orthorhombic Au9Zn2Cu (space group Cmmm) by SevenNet-l3i5 (machine-learned potential) => lowest zone-center optical phonon frequency (negative if imaginary) 39.63 cm⁻¹
MgV2O4 (space group Cmcm), spins ferromagnetic by BEEF-vdW => density of states within about 0.4 eV of the Fermi energy 0.628 states/eV per atom, spin polarization around the Fermi energy 82.64 %, maximum atom-resolved spin moment 1.599 μB [experiment: MgV2O4 (tetragonally distorted spinel, I-4m2): ordered moment 0.47 μB (for V, neutron diffraction)]
trigonal ScBN2 (space group P3m1) by PET-OMat-S (machine-learned potential) (remark: without LO-TO splitting) => ω_max(Γ) 1066 cm⁻¹
rhombohedral ReB3 (space group R-3m), biaxially strained by -3% in the (0001) plane by DFT-r2SCAN (remark: doubtful) => energy relative to the unstrained structure 29.73 meV per atom
tetragonal TaFeNi2 (space group P4/mmm) by BLYP => heat of formation -0.2 eV/atom
SrCaSn4 (space group P2/m) by BEEF-vdW => volume 33 A^3/atom
HfTaVN3 (space group P3m1) by DFT-PBEsol => density of states within about 0.2 eV of the Fermi energy 0.567 states/eV per atom
monoclinic WAs2 (space group C2/m) by DFT-PBEsol => density of states within about 0.2 eV of the Fermi energy 0.415 states/eV per atom
monoclinic C4H12Br4CuN2 (space group C2/c), at p = 6 GPa by HSE06+D3 => maximum atom-resolved spin moment 0.532 μB
tetragonal Tl2NbSCl5 (space group I4mm) by LAK => reciprocal of the direction-averaged inverse hole effective mass 2.557 m_e
cubic TiCo7 (space group Fm-3m), biaxially strained by -1.5% in the (001) plane by DFT-r2SCAN (remark: doubtful) => magnetic moment per atom 1.3 Bohr magnetons per atom
triclinic PbCd3Se2S2 (space group P1), ordering with P1 symmetry, 68% of pairs unlike by rev-vdW-DF2 => CBM effective mass 0.44 m_e
cubic PtAg3 (space group Pm-3m), at p = 12 GPa by WC (remark: doubtful: the k-mesh, or the interpolation on it, may be too coarse) => density of states within about 0.2 eV of the Fermi energy 0.302 states/eV per atom, mean carrier speed at the Fermi energy 8.094 10⁵ m/s
rhombohedral Nb2PtAl3 (space group R-3m) by DFT-PBEsol => heat of formation -0.7 eV/atom
monoclinic As2SO2 (space group C2), biaxially strained by +1.5% in the (001) plane by r²SCAN+D3(BJ) => reciprocal of the direction-averaged inverse hole effective mass 0.983 m_e, energy relative to the unstrained structure 1.904 meV per atom, average in-plane stress (tensile positive) 1.193 GPa
Au6PbBi (space group Pmm2), on the lattice of Au6GaBi by DFT-PBEsol => mean nearest-neighbour (NN) spacing 2.778 Å, ⟨dNN⟩ (Pb site, 12-fold coordination) 3.049 Å